DFT results

Within PBEsol, the (110) facet of Ca2Ti2MnO8 in C2/m (thickness t = 5.2 Å) is found to have an ionization potential (IP) of 5.3 eV. Within LDA, an atomically thin sheet of SnGeS2 in Pmc21 (2-layer slab) (remark: doubtful) is found to have an ionization potential (IP) of 5.2 eV. The (010) facet of Ga3AlN3P in Cm (thickness t = 5.0 Å) was studied in r²SCAN, where its ionization potential (IP) equals 5.5 eV. Within r2SCAN+rVV10, an atomically thin sheet of NbOBrI in C2 (2-layer slab) is found to have an ionization potential (IP) of 5.6 eV. A sheet of Sb4Se3Te3 in Pm (2 layers) was studied in LDA (remark: doubtful), where its ionization potential (IP) equals 4.5 eV. Within PBE+D3(BJ), an atomically thin sheet of Sn3SeS5 in R3 (2-layer slab) (remark: doubtful) is found to have an ionization potential (IP) of 6.6 eV. The (11-20) facet of In2AsSb in P3m1 (thickness t = 6.7 Å) was studied in LDA, where its ionization potential (IP) equals 5.1 eV. Within WC, a film, in (10-10) orientation, of aluminum arsenide (AlAs) (slab thickness of about 14 Å) is found to have an ionization potential (IP) of 5.3 eV. Within PBE, the (100) surface of LiSiNO in Pca21 (7.9 Å film) is found to have an ionization potential (IP) of 6.0 eV. Within LDA, a sheet of Ga2TeSe in Cm (3 layers) (remark: doubtful) is found to have an ionization potential (IP) of 4.5 eV. Within PBE, the (0001) facet of low quartz (silica) (thickness t = 7.3 Å) is found to have an ionization potential (IP) of 8.5 eV. When SiO2 (amorphous) is measured, the ionisation energy is 9.4 eV. Within PBEsol, the (11-20) surface of In2AlAs2Sb in P3m1 (6.5 Å film) is found to have an ionization potential (IP) of 4.9 eV. The (100) facet of GeSiO4 in P-421m (thickness t = 4.3 Å) was studied in HSE06@PBE, where its ionization potential (IP) equals 10.0 eV. An atomically thin sheet of InGa5Te6 in Cm (1-layer) was studied in PBE0@PBE, where its ionization potential (IP) equals 6.0 eV. The (110) facet of zinc-blende gallium arsenide in F-43m (thickness t = 16.0 Å) was studied in PBE, where its ionization potential (IP) equals 4.8 eV. In experiments on it, the ionisation energy is 5.47 eV ((110) face). Within r2SCAN+D3(BJ), the (11-20) surface of Al3P2As in P3m1 (9.8 Å film) is found to have an ionization potential (IP) of 5.8 eV. The (001) surface of monoclinic ZrO2 in P21/c (10.4 Å film) was studied in PBEsol, where its ionization potential (IP) equals 7.1 eV.